Calculations on C15 NaAu2 with PET-OMAD-S (machine-learned potential) yield an atomic volume of 20 Å³ per atom. Experiment gives NaAu2 (Fd-3m) a volume of 20.16 Å³/atom (diffraction).

With GGA-PBEsol, we obtain for wurtzite cadmium sulfide (P63mc, no. 186) (P = 1.5 GPa) an atomic volume of 24 Å³ per atom. Experiment gives CdS (P63mc) at ambient pressure a volume of 25.12 Å³/atom (diffraction).